DFT results

Q: What does PET-OMat-S (machine-learned potential) give for Ni2GeSi [No. 31] (+2% biaxial strain in the (001) plane, other dimensions held)?
A: The energy relative to the unstrained structure is 10.37 meV/atom and the half-trace of the in-plane stress tensor (compression negative) is 6.134 GPa.

Q: What does DFT (PBE) give for CsAuSe [No. 63] (+3.6% uniaxial strain along [100])?
A: The average high-frequency dielectric constant is 4.214 and the directionally averaged long-wavelength refractive index is 2.053.

Q: What does PBE+D4 give for CdZn3O4 [No. 38]?
A: The effective mass of electrons is 0.10 m_e.

Q: What does DFT-LDA give for VMo2CrN4 [No. 164]?
A: The near-Fermi-level density of states (DOS, window half-width ≈ 0.2 eV) is 0.499 states/eV per atom.

Task: estimate the RPBE result for PtCo7Ge7Si [Cm] (-2% biaxial strain in the (010) plane) (remark: doubtful).
Answer: near-Fermi-level density of states (DOS, window half-width ≈ 0.4 eV) 0.592 states/eV per atom

Q: What does MACE-MPA-0 (machine-learned potential) give for GaAl3S4 [I-42m] (at 5 GPa)?
A: The mean atomic volume is 19.1 Å³ per atom.

Experimentally, unstrained RbBr (Fm-3m) has a band gap of 7.7 eV (single crystal).
Task: estimate the HSE06@PBE result for RbBr [Pm-3m] (+6.75% shear strain between [001] and [110]).
Answer: calculated lowest direct bandgap 5.810 eV

Task: estimate the SevenNet-l3i5 (machine-learned potential) result for LuFe6Ge3Si3 [No. 187] (+2.4% uniaxial strain along [0001], other dimensions held).
Answer: energy relative to the unstrained structure 8.334 meV/atom and stress along the uniaxial loading direction (positive for tension) 8.171 GPa

Q: What does r2SCAN meta-GGA give for SrAlGe [No. 187] (remark: without LO-TO splitting)?
A: The highest-frequency Γ mode without LO–TO splitting is 361 cm-1.

Task: estimate the r2SCAN meta-GGA result for CoAu2Cu [C2/m].
Answer: calculated E_gap 0.00 eV

Q: What does DFT-LDA give for BaAu3Ga4 [P4/mmm] (remark: doubtful: it includes the strain energy of another functional's geometry)?
A: The ΔHf is -0.47 eV/atom.

As measured, Ba2FeMoO6 (Fm-3m) at ambient pressure has a volume of 13.13 Å³/atom (diffraction).
Task: estimate the DFT (PBE) result for double perovskite barium ferromolybdate (at 4 GPa).
Answer: mean atomic volume 13.1 Å³ per atom

Task: estimate the SevenNet-l3i5+D3(BJ) (machine-learned potential) result for 8H-zinc sulphide [No. 186] (-1% biaxial strain in the (10-10) plane).
Answer: energy relative to the unstrained structure 1.531 meV/atom and half-trace of the in-plane stress tensor (compression negative) -1.250 GPa

Task: estimate the DFT-LDA result for CuAu-ordered GaAlAs2 (-1.5% biaxial strain in the (001) plane).
Answer: effective mass of electrons 0.15 m_e

Q: What does r2SCAN meta-GGA give for Sc3Co2Ge3 [No. 63] (+2% biaxial strain in the (001) plane)?
A: The near-Fermi-level density of states (DOS, window half-width ≈ 0.4 eV) is 0.624 states/eV per atom, the energy relative to the unstrained structure is 8.664 meV/atom and the half-trace of the in-plane stress tensor (compression negative) is 4.282 GPa.

Q: What does PET-OMAD-S (machine-learned potential) give for Ga3N2P [P3m1] (-1% biaxial strain in the (0001) plane)?
A: The energy relative to the unstrained structure is 2.175 meV/atom and the half-trace of the in-plane stress tensor (compression negative) is -2.517 GPa.

Task: estimate the r2SCAN+rVV10 result for SrAg4CdO4 [C2].
Answer: calculated E_gap 0.75 eV

Task: estimate the PET-OMAD-S (machine-learned potential) result for YGaAlN3 [P21] (+1.6% uniaxial strain along [010]).
Answer: mean atomic volume 12.8 Å³ per atom

Q: What does PW91 give for SnPbGeSi [No. 25] (+1.5% biaxial strain in the (001) plane)?
A: The calculated E_gap is 0.00 eV.

Q: What does DFT (PBEsol) give for Nb2Ru3Co3 [P-4m2] (+0.5% uniaxial strain along [100])?
A: The mean atomic volume is 13.0 Å³ per atom.

Q: What does r2SCAN meta-GGA give for RuIrO4 [P21/c] (-1.5% biaxial strain in the (001) plane)?
A: The longest O–X distance (X = first-shell neighbor) is 2.002 Å and the out-of-plane strain normal to (001) is 1.388 %.

Q: What does DFT (PBEsol) give for KCdSb [No. 129] (-1% biaxial strain in the (001) plane)?
A: The calculated E_gap is 0.00 eV.

Task: estimate the optB88-vdW result for a sheet of GeBi2Se2Te2 (-2% uniaxial strain in its plane, at right angles to a shortest lattice vector) (remark: doubtful).
Answer: valence band maximum below the vacuum level 4.58 eV

Q: What does DFT (PBE) give for a 2D sheet of InB2N3?
A: The calculated E_gap is 3.19 eV.